Computed values

PtGeTe (space group P2₁3) | r2SCAN+rVV10 | calculated density: 10.64 g cm⁻³ | formation energy with respect to competing phases: 24 meV/atom | energy of cohesion: 4.71 eV atom⁻¹
Sr₃Sc₂Si₃O₁₂ (space group Ia3̄d) | r²SCAN | shear modulus: 79 GPa | Young's modulus E: 200 GPa
SrOs₂B₂ (space group Fddd) | r²SCAN | calculated density: 10.55 g cm⁻³ | formation energy with respect to competing phases: 75 meV/atom | energy of cohesion: 6.27 eV atom⁻¹ | total DOS at the Fermi energy: 0.59 per eV per atom
MgMoO₄ (space group P1̄) | r2SCAN+U | formation energy: -2.4 eV atom⁻¹; vs measured: MgMoO4 (C2/m): formation enthalpy -329.9 kcal/mol (298 K)
Ta₃C₂N (space group P6₃/mmc) | r²SCAN | mean atomic volume: 11 Å^3/atom
KCu₃S₂ (space group R3̄m) | r2SCAN+rVV10 | compression modulus: 23 GPa
LaRu₂As₂ (space group I4/mmm) | r²SCAN | formation energy: -0.9 eV atom⁻¹
InSiTe₃ (space group R3̄), temperature: 600, bands: hse06, doping: 19 | Boltzmann transport at a constant relaxation time (r2SCAN's bands fitted to HSE06's, with spin-orbit coupling) | p-type Seebeck coefficient S (10¹⁹ cm⁻³, 600 K, CRTA): 403 μV K⁻¹ | hole conductivity effective mass at 600 K and a carrier concentration of 10¹⁹ cm⁻³: 0.58 mₑ | complexity factor at 600 K under 10¹⁹ cm⁻³ hole doping: 2.7 | maximum p-type power factor at 600 K (τ = 10 fs): 28.8 μW/(cm K²) | peak thermoelectric power factor (PF) for holes along the most favourable axis at 600 K with a constant relaxation time of 10 fs: 32.4 μW/(cm K²) | best-to-worst-axis S²σ ratio at 600 K, at the hole concentration that maximizes the best-axis S²σ: 1.3
Th3As4 (space group I-43d), temperature: 600, bands: hse06, carriers: holes, doping: 19 | AMSET without the carriers' screening of phonons (r2SCAN's bands fitted to HSE06's, with spin-orbit coupling) | μ_h (AMSET, 600 K): 43 cm² V⁻¹ s⁻¹ | hole drift mobility along the second-best axis at T = 600 K from AMSET: 43 cm² V⁻¹ s⁻¹ | ratio of POP to total scattering rate for holes in the pristine crystal at T = 600 K: 94 % | Fröhlich scattering rate for holes in the pristine material at 600 K: 61.8 per ps | μ_h (p = 10¹⁹ cm⁻³, 600 K, AMSET): 40 cm² V⁻¹ s⁻¹ | AMSET electrical conductivity at 600 K for a hole concentration of 10¹⁹ cm⁻³: 65 S/cm
CoIr₂SeS₃ (space group R3̄m), (101̄4) facet | r2SCAN+rVV10 | surface energy γ: 1.4 J/m2
LiAgF₄ (space group C2/c) | r²SCAN | formation energy: -1.9 eV atom⁻¹
Re₄Al₃ (space group R3̄), (101̄0) facet | r²SCAN | surface energy γ: 2.0 J/m2
orthorhombic SrCuO₂ | Boltzmann equation in r2SCAN+U (remark: without scattering by spins) | ratio of the largest to the smallest principal lattice thermal conductivity at 300 K in r2SCAN with a Hubbard U correction: 2.1 | lattice thermal conductivity κ_l along the lowest-conductivity direction, calculated with r²SCAN+U at 300 K: 5.24 W m-1 K-1 | average lattice thermal conductivity at 300 K from the Boltzmann transport equation with r2SCAN+U: 7.62 W m-1 K-1
In₃AsSe₆ (space group P1̄) | r2SCAN+rVV10 | shear modulus: 11 GPa | Young's modulus E: 28 GPa
K₆MgBr₈ (space group Fm3̄m) | DD-RSH-CAM with spin-orbit coupling | computed DD-RSH-CAM minimum direct gap minus fundamental gap: 0.00 eV
CuAl₄As₃TeSe (space group Imm2), (001) facet | r²SCAN (remark: may be polar) | surface energy γ: 1.0 J/m2
NaI (space group P6₃/mmc), without spin polarization | r²SCAN | calculated density: 3.03 g cm⁻³ | energy of cohesion: 2.60 eV atom⁻¹; vs measured: NaI (Fm-3m): density 3.6714 g/cm³ (single crystal, 293 K), cohesive energy 2.6 eV per atom (from formation heats)
Tl₂Ca₂Pb₂Mg₃Ge₄S₁₆ (space group I4̄2d), temperature: 300, mass of: Ca, mass: 207.2 | Boltzmann equation in r2SCAN, with Ca's mass set to 207.2 | r2SCAN Boltzmann-transport lattice thermal conductivity κ_lat at 300 K, averaged over x, y and z, with the mass of one element artificially changed: 0.49 W m-1 K-1 | lattice thermal conductivity along the most conductive direction at 300 K (BTE, r2SCAN, atomic mass of one element changed): 0.54 W m-1 K-1 | smallest principal component of the lattice thermal conductivity tensor at 300 K from the Boltzmann transport equation with r²SCAN and a modified mass for one element: 0.47 W m-1 K-1 | ratio of κ_ph along the most conductive direction to that along the least conductive at 300 K with one element assigned a different mass (Boltzmann transport, r²SCAN meta-GGA): 1.14 | mean phonon thermal conductivity of the isotopically pure crystal at 300 K from the Boltzmann transport equation in r2SCAN, with the mass of one element altered: 0.49 W m-1 K-1 | r²SCAN BTE mode-averaged phonon linewidth normalized by frequency at 300 K with mass substitution on one element: 4.33 %
Cs₂Au (space group Pbcn) | r²SCAN | shear modulus: 2 GPa | Young's modulus E: 6 GPa
Tl2Hg4AlBr3Cl6 (space group P-1) | HSEsol, of the electrons alone, at long wavelengths | refractive index anisotropy (Δn): 0.366 | refraction index: 1.903
WSeS (space group P-3m1) | HSE | computed energy band gap: 1.4 eV; vs measured: WSeS (P3m1): optical gap 1.89 eV (film, 1 layer, 4 K, reflectance contrast and photoluminescence)
La₄BiPdSe₃ (space group R3m), (101̄1) facet | r2SCAN+rVV10 | surface energy γ: 0.7 J/m2
KAu₈Ga₁₄ (space group P3̄m1) | r2SCAN+rVV10 | mean atomic volume: 20 Å^3/atom
Sr₃Rh (space group C2/m) | vdW-DF-cx | mean atomic volume: 40 Å^3/atom
Zr₃Ag (space group Pm3̄m) | r2SCAN+rVV10 | net spin moment: 0.0 μB per atom
ZnInVO₄F₂ (space group Pna2₁) | HSE | net spin moment: 0.0 μB per atom
ZnGaAl2 (space group P4/mmm), (211) surface | r2SCAN+rVV10 | work function φ: 4.3 eV
Pb₄Zr₃TiO₁₂ (space group R3m) | HSE | computed energy band gap: 4.0 eV
Mg3ScTi15N20 (space group R3m) | r²SCAN | intermediate-to-maximum principal plasma frequency ratio: 1 | flat-surface solar absorptance: 52 % | luminous transmittance in daylight (10 nm film): 57 % | −Re(ε)/Im(ε) at a wavelength of 633 nm: 0.00 | power reflection coefficient at 633 nm: 17 % | ΔR between polarizations at 633 nm: 3 points
Fe₂RuTe₆ (space group P3̄1m) | GGA-PBEsol | shear modulus: 83 GPa | Young's modulus E: 200 GPa
RbK₃Hg₄Sb₄Te₁₀Se₂ (space group P1) | r²SCAN | a-axis lattice thermal conductivity at 300 K (r2SCAN, phonon BTE): 0.18 W m-1 K-1 | lattice thermal cond. κ_latt ∥ b (T = 300 K, r2SCAN, Boltzmann eq.): 0.29 W m-1 K-1 | κ_ph ∥ c (300 K, BTE, r2SCAN): 0.32 W m-1 K-1 | phonon mean free path at 50% cumulative lattice thermal conductivity at 300 K (BTE, r2SCAN): 9.4 nm | isotope-pure κ_ph at T = 300 K, averaged over directions (BTE, r2SCAN): 0.26 W m-1 K-1 | relative weight of four-phonon processes in the scattering of heat-conducting phonons at 300 K (r2SCAN Boltzmann transport): 18.0 %
Ag2Ge2Sb2Se5S (space group Pc) | r2SCAN with the gap of HSE06, with independent particles | n_max at 1550 nm: 3.81